DFT results

[GGA-PBEsol] YSc2InN4 [Pmmm], neutral native nitrogen interstitial, periodic cell with 32 atoms: net magnetic moment of the simulation cell (spin only) = 1 μ_B, maximum spin magnetic moment on a single atom = 0.257 μ_B
[r2SCANh] AgCuIn2Te2S2 [Fmm2]: calculated bandgap energy = 0.5 eV
[HSE] Pb7S2Se2Te3 [C2/m], neutral Te-on-Se antisite, 42-atom cell: average nearest-neighbor outward relaxation at the defect site = 0.103 Å, greatest distance moved by any host atom = 0.104 Å
[GGA-PBEsol] TaW2Mo3 [P4/mmm], tantalum-site tin, sublattice concentration 1/4: ΔE_sub = 1.1 eV
[r²SCAN] Ni5Si3 [P6_3/mcm], nickel-site aluminum (8-fold site), sublattice concentration 1/20: lattice constant a = 6.698 Å, c-axis lattice parameter = 4.689 Å, ⟨dNN⟩ (dopant site, 8-fold coordination) = 2.477 Å, atomic volume change ΔΩ/Ω0 = 2.432 %
[r²SCAN] alpha-LaS2 [P2_1/c]: volume = 23 Å^3/atom [measured: LaS2 (Pnma): volume = 22.93 Å³/atom (diffraction)]
[GGA-PBEsol] Ba4In3GaBi4 [P3m1]: me* = 0.83 m₀
[BLYP] Ti2RuNiSb2(110) slab [I-42d], 10.6 Å thick (remark: doubtful: it includes the strain energy of another functional's geometry): surface energy = 1.1 J/m^2
[r2SCAN+SOC] BaCa3Al8 [Cm], neutral Al vacancy (site 1 of 6), 36-atom cell, from the pure elements (remark: doubtful: it includes the strain energy of another functional's geometry): E_form = 0.9 eV
[r2SCAN+SOC] Ti5TaAl2C4 [P-3m1], neutral aluminum-on-titanium antisite defect (site 2 of 3), periodic cell with 48 atoms: density of states within about 0.4 eV of the Fermi energy = 0.331 states/eV per atom
[rev-vdW-DF2] HfAg [P4/nmm]: density of states within about 0.2 eV of the Fermi energy = 0.537 states/eV per atom, mean Fermi velocity ⟨vF⟩ = 4.795 10⁵ m/s
[PET-MAD-S 1.6 (machine-learned potential)] LaCuIn [P31m], indium-site tin, sublattice concentration 1/9: ΔE_sub = -0.3 eV
[vdW-DF-C09] Sr4MgLa [Amm2]: density of states within about 0.4 eV of the Fermi energy = 1.378 states/eV per atom
[SOGGA] MnFe2Co3 [Cmmm]: magnetic moment = 2.0 μB/atom
[r²SCAN] MnNi2S6 [C2/m], two-dimensional crystal, 1-layer: electron affinity χ = 5.5 eV
[MS-PBEl] La3SeO3 [R-3], neutral selenium vacancy defect, 28-atom cell, chemical potentials of the pure elements (remark: doubtful: it includes the strain energy of another functional's geometry): E_form = 4.5 eV
[HSE] Sn3Si2GeN8 [Cm]: volume = 11 Å^3/atom
[r²SCAN] SnSi6 [R3m], silicon-site gallium (site 7 of 12), doped with 8.33% gallium: lattice constant a = 3.952 Å, c-axis lattice parameter = 69.16 Å, ⟨dNN⟩ (dopant site, 4-fold coordination) = 2.439 Å, atomic volume change ΔΩ/Ω0 = 1.017 %
[rev-vdW-DF2] CsLiI2 [P4/nmm]: volume = 41 Å^3/atom
[r²SCAN] Ca3Pt2Ga9 [C2/m], calcium-site tantalum (16-fold site), sublattice concentration 1/6: density of states within about 0.4 eV of the Fermi energy = 0.286 states/eV per atom
[vdW-DF-C09] MoW3O12 [Cm] (remark: doubtful): me* = 0.54 m₀
[HSE] HfTa2Al2(101) slab [P4/mbm], 10.8 Å thick: calculated bandgap energy = 0.0 eV
[GGA-PBEsol] HfTiGe [I4/mmm]: density of states within about 0.4 eV of the Fermi energy = 0.851 states/eV per atom
[B3PW91] Hf3Sn2S7Se3 [P3m1]: calculated width of the largest electronic gap close to EF = 1.576 eV, calculated gap between the highest occupied and lowest unoccupied levels = 1.576 eV
[PET-OMAD-S (machine-learned potential)] Heusler ScCu2Ga [Fm-3m]: volume = 14 Å^3/atom [measured: volume = 14.59 Å³/atom (diffraction)]
[HSE] Sc3Cu4Si4 [C2/m], silicon-site germanium (3-fold site), sublattice concentration 1/12: density of states within about 0.4 eV of the Fermi energy = 0.179 states/eV per atom
[rev-vdW-DF2] Sr3ZnIn [Cmcm] (remark: doubtful: it includes the strain energy of another functional's geometry): E_form = -0.3 eV per atom
[r²SCAN] Sc3Pd2 [P4/mmm]: density of states within about 0.2 eV of the Fermi energy = 1.016 states/eV per atom
[r²SCAN] CrMo2CN2 [P-6m2], (11-20) surface, 5.6 Å film: E_vac − EF = 4.5 eV
[HSEsol] Ba4PtP, (001) thin film, thickness ≈ 10 Å, indices referred to the ordered cell: E_vac − EF = 2.3 eV
[HLE17] 1T-TiSe2, titanium-site rhenium, doped with 11.1% rhenium: density of states within about 0.4 eV of the Fermi energy = 0.335 states/eV per atom, spin polarization around the Fermi energy = -10.90 %
[r²SCAN] CrGaSe3 [P2_1/m], two-dimensional crystal, number of layers: 2: hole conductivity effective mass (directional harmonic mean) = 0.527 m₀, maximum spin magnetic moment on a single atom = 3.048 μ_B